First-principles data

tetragonal intermetallic TiTaRu₂(1 1 0) surface (space group P4/mmm, no. 123), 6.5 Å film by WC → computed bandgap energy 0.00 eV
orthorhombic KCsNO₈Br (space group F222, no. 22) by WC → computed bandgap energy 0.00 eV
trigonal ordered Cd₀.₅Zn₀.₅S(112̄0) surface (space group P3m1, no. 156), 5.9 Å film by HSE06@PBE → computed bandgap energy 3.33 eV
rhombohedral CdPSe₃ (space group R3̄, no. 148), two-dimensional structure, 2 layers by HSE06 → computed bandgap energy 2.24 eV; vs observed: bulk CdPSe3 (rhombohedral, R-3): band gap = 2.28 eV
CrTiZrN3 (space group Imm2), (010) surface, 6.6 Å film by r2SCAN → computed bandgap energy 0.00 eV
Y2Sc2AlInN6 (space group Cm) by r2SCAN+rVV10 → computed bandgap energy 1.22 eV
rock-salt PbSe (space group Fm-3m), (110) surface, 4.3 Å film by HSEsol → computed bandgap energy 2.13 eV; vs observed: bulk PbSe (cubic, Fm-3m): band gap = 0.28 eV (298 K)
monoclinic magnesium beryllium oxide (MgBe₃O₄) (space group Cm, no. 8), (0 1 0)-oriented surface, 7.1 Å film by HSE06@PBE → computed bandgap energy 5.56 eV
monoclinic ordered Sn₀.₅Ge₀.₅Se₀.₅Te₀.₅ (space group Pm, no. 6) by GW (G₀W₀@PBE) → computed bandgap energy 0.72 eV
NbNO (space group I41md), (110) surface, 7.0 Å film by HSE06@PBE → computed bandgap energy 3.35 eV; vs observed: NbNO (P21/c): band gap = 2.1 eV (film)
zinc-blende Si₀.₅Ge₀.₅ (space group F4̄3m, no. 216) by HSEsol → computed bandgap energy 1.04 eV; vs observed: Si0.5Ge0.5 (alloy, amorphous): optical gap = 1.45 eV (film, hydrogenated a-Si,Ge:H, about 50 at.% Ge, glow discharge, Tauc plot)
monoclinic Al₃PAsSb(0 1 0) surface (space group Cm, no. 8), 6.1 Å film by HSE06@PBE → computed bandgap energy 0.76 eV
HgZnSSe (space group R3m), (11-20) surface, 8.3 Å film by PBE → computed bandgap energy 1.20 eV
Tl2Ga2Te3Se (space group Fmm2) by PBEsol → computed bandgap energy 0.23 eV
GeSnO4 (space group Cmmm), (010) surface, 6.6 Å film by LDA → computed bandgap energy 1.18 eV
monoclinic ordered Ge₀.₅Si₀.₅O₂ (space group C2, no. 5) by PW91 → computed bandgap energy 4.22 eV
monoclinic ordered Ge₀.₂₅Si₀.₇₅ (space group C2/m, no. 12) by GFN1-xTB (tight binding) → computed bandgap energy 0.33 eV
orthorhombic Zn₃S₂Se (space group Imm2, no. 44) by HSE06@PBE → computed bandgap energy 2.93 eV
antiferrodistortive strontium titanate(1 0 0) surface, 8.3 Å film by PBE → computed bandgap energy 2.41 eV; vs observed: bulk SrTiO3 (perovskite, I4/mcm): band gap = 3.26 eV (single crystal, 3 K, optical absorption)
Ti8AlVC3N3 (space group P3m1) by PBE → computed bandgap energy 0.00 eV
rhombohedral Sb₂Se₂Te (space group R3̄m, no. 166), two-dimensional structure, 2 layers by HSE03 → computed bandgap energy 0.64 eV
monoclinic ordered In₀.₇₅Ga₀.₂₅N (space group Cm, no. 8) by HSEsol → computed bandgap energy 1.01 eV
rhombohedral nickel hydride (Ni₂H) (space group R3̄m, no. 166) by LDA → computed bandgap energy 0.00 eV
orthorhombic H₃OF (space group Pnma, no. 62) by HSE06@PBE → computed bandgap energy 9.04 eV